Calculated properties

HSE gives rhombohedral La2OSeF2 (R-3m) (remark: without LO-TO splitting) a highest-frequency Γ mode without LO–TO splitting of 517 cm⁻¹.
HSE predicts that Mg4IrPdIn2 (P-6m2) (on the lattice of Mg4IrNiIn2) has a calculated bandgap of 0.00 eV.
Experimentally, unstrained MgSiO3 (Pbca) has an electronic permittivity of 2.69 (along b, 60 K, polarised infrared reflectance). Experimentally, unstrained MgSiO3 (enstatite) has a refractive index of 1.65 (approximate average index). GGA-PBEsol predicts that post-perovskite MgSiO3 (uniaxial ε_[010] = +2%, ε_⊥ = 0) has a frequency of the lowest Γ-point optical mode (negative values denote imaginary frequencies) of 184.9 cm⁻¹, a ⟨ε_∞⟩ of 3.443 and a directionally averaged long-wavelength refractive index of 1.855.
HSE predicts that orthorhombic RbIn2 (Imma) has a frequency of the lowest Γ-point optical mode (negative values denote imaginary frequencies) of 47.45 cm⁻¹.
PET-OMat-S (machine-learned potential) gives rhombohedral In3Al4P4As3 (R3m) (pressurized to 2 GPa) (remark: without LO-TO splitting) a highest-frequency Γ mode without LO–TO splitting of 447 cm⁻¹.
r2SCAN-L predicts that trigonal Cd3S2Te (P3m1) has a mean atomic volume of 28.7 A^3/atom.
HSE predicts that cubic ScPt2Pb (Fm-3m) (remark: without LO-TO splitting) has a highest-frequency Γ mode without LO–TO splitting of 184 cm⁻¹.
DFT-LDA predicts that hexagonal Pd5In (P-6m2) has a D(E) averaged from about 0.2 eV below to about 0.2 eV above E_F of 1.487 states/eV per atom.